YPtIn (P-62m): calculated and measured properties

Lattice constant a: calculated: r2SCAN 7.644 Å | expt.: 7.583 Å
Band gap: calculated: LDA 0.00 eV; PBEsol 0.00 eV; LAK 0.00 eV; WC 0.00 eV; r2SCAN 0.00 eV | expt.: 0 eV (a metal, no gap)
Lattice constant c: calculated: r2SCAN 3.861 Å | expt.: 3.846 Å